[HSE06] Nb4Mo3Ni2 intermetallic [P-3m1, #164]: V/N = 15.5 Å3/atom
[r2SCAN] α-ZrSi [Pnma]: V/N = 17.7 Å3/atom [measured: volume 17.41 Å³/atom (diffraction)]